DFT results

SnGe3Se3Te (#6) by rev-vdW-DF2 → volume 25.7 Å³/atom
SiC7 (#215) by DFT (LDA) → volume 6.7 Å³/atom
intermetallic Mn3Al (#139), under biaxial strain of -1% in the (001) plane by PET-OMat-S (machine-learned potential) → volume 12.4 Å³/atom
niobium molybdenum nitride NbMoN2 (#8), under biaxial strain of +2% in the (001) plane by PET-MAD-S 1.6 (machine-learned potential) → volume 10.7 Å³/atom
intermetallic CoCu2Al (#71) by PET-OMat-S (machine-learned potential) → volume 11.9 Å³/atom
PdNi3GeSi3 (#6) by PET-OMat-S (machine-learned potential) → volume 13.3 Å³/atom
ordered Ge0.3Si0.7 (#160) by PET-OMAD-S (machine-learned potential) → volume 20.7 Å³/atom
sodium lithium nickel fluoride Na3LiNi4F12 (#6) by PBE+U → volume 11.4 Å³/atom
GaInSb2 (P3m1) by DFT (LDA) → volume 30.7 Å³/atom
palladium telluride PdTe2 (#205) by PW91 → volume 25.3 Å³/atom [measured: PdTe2 (P-3m1): volume 23.90 Å³/atom (113 K, diffraction)]
intermetallic NbWMo2 (#10), under biaxial strain of -1% in the (001) plane by PET-OMat-S (machine-learned potential) → volume 16.3 Å³/atom
MgH4ZnO4 (#10), under biaxial strain of -2.4% in the (100) plane by MACE-MPA-0+D3(BJ) (machine-learned potential) → volume 7.8 Å³/atom
NiCu (P-6m2) by SevenNet-l3i5 (machine-learned potential) → volume 11.3 Å³/atom
Si3Ge7 (R3m) by rev-vdW-DF2 → volume 22.9 Å³/atom
CrVAs2Cl2 (P-6m2) by rev-vdW-DF2 → volume 17.9 Å³/atom
cubic TiC by DFT-r2SCAN → volume 10.2 Å³/atom [measured: volume 10.13 Å³/atom (diffraction)]
ZB GaAs by PBE+D3(BJ) → volume 22.9 Å³/atom [measured: volume 22.59 Å³/atom (diffraction)]
CaCl2-type CaBr2, under biaxial strain of -2.4% in the (100) plane by vdW-DF-cx → volume 31.5 Å³/atom [measured: unstrained CaBr2 (Pnnm): volume 32.74 Å³/atom (diffraction)]
intermetallic WTaCo6 (#187) by DFT-PBEsol (remark: doubtful) → volume 11.3 Å³/atom
ordered Sn0.75Ge0.25O (#12), uniaxially strained by +3% along [001] by rev-vdW-DF2 → volume 17.6 Å³/atom
FeCo3S8 (R-3) by DFT-PBEsol → volume 13.0 Å³/atom
Mo (Im-3m) by revPBE → volume 15.9 Å³/atom [measured: volume 15.57 Å³/atom (diffraction)]
face-centered cubic Ru by DFT-PBE → volume 13.8 Å³/atom [measured: Ru (P63/mmc): volume 13.55 Å³/atom (diffraction)]
ordered Ge0.5Si0.5O2 (#5), at p = 4 GPa by rigid-ion Morse (force field) → volume 14.4 Å³/atom